First-principles data

Zr$_2$Si$_4$CGe$_5$ (P3m1)
functional: PET-OMat-S (machine-learned potential)
cell volume per atom: 19.2 Å3/atom

BiIn$_2$GaO$_6$ (R3)
functional: GGA-PBE
cell volume per atom: 13.3 Å3/atom

TaCrMoC$_3$ (P3m1)
functional: r2SCAN meta-GGA
cell volume per atom: 10.2 Å3/atom

cubic barium zirconium oxide (Pm$\bar{3}$m), +3% isotropic strain within the (001) plane
functional: GW (G0W0 from PBEsol)
computed direct band gap: 4.683 eV
observed: unstrained BaZrO3 (cubic perovskite, Pm-3m): smallest direct gap = 4.86 eV (UV-visible transmittance)

Ti$_2$Ru$_2$AsP (P$\bar{6}$), lattice parameters set to Hf$_2$Ru$_2$AsP values
functional: DFT-LDA
average nearest-neighbor distance: 2.485 Å
average Ti-site bond length (15 nearest neighbors): 2.962 Å

HfZrGe$_2$O$_8$ (I$\bar{4}$), -0.8% isotropic strain within the (001) plane
functional: revTPSS
effective mass of electrons: 0.76 m_0

Rh3Cu (Pmmm)
functional: GGA-PBEsol
remark: without LO-TO splitting
ω$_{max}$(Γ): 253 cm⁻¹

HfNb$_2$Mo$_3$N$_6$ (P3m1)
functional: GGA-PBEsol
density of electronic states g(E) within roughly 0.4 eV on either side of the Fermi level: 0.375 states/eV per atom

Sr$_2$TiHfO$_6$ (P4mm)
functional: MACE-MPA-0 (machine-learned potential)
remark: without LO-TO splitting
ω$_{max}$(Γ): 789 cm⁻¹

alpha-caesium chloride
functional: GW (G0W0 from PBE)
computed E$_{gap}$: 7.91 eV
observed: band gap = 8.3 eV (CsCl type, mostly low-temperature values)

vacancy-ordered double perovskite Cs2TeCl6 (Fm-3m), -1% uniaxial strain along [110]
functional: GGA-PBEsol
static ε$_r$: 7.5

Na$_2$Br$_3$ (R$\bar{3}$c)
functional: r2SCAN meta-GGA
density of electronic states g(E) within roughly 0.2 eV on either side of the Fermi level: 0.952 states/eV per atom

ZrTa$_2$Nb$_2$N$_5$ (R$\bar{3}$m)
functional: GGA-PBEsol
density of electronic states g(E) within roughly 0.2 eV on either side of the Fermi level: 0.412 states/eV per atom

rutile tin(IV) oxide (P4$_2$/mnm), ε_[001] = +3%, uniaxial
functional: GGA-PBE
hole eff. mass (directional harmonic avg.): 1.455 m_0
strain energy: 9.363 meV per atom
uniaxial stress σ (positive in tension): 7.938 GPa

Cd$_2$ZnSe$_3$ (P3m1)
functional: r2SCAN+D3(BJ)
cell volume per atom: 26.2 Å3/atom

YFe$_2$NiZn$_2$ (P6/mmm)
functional: GGA-PBE
cell volume per atom: 15.4 Å3/atom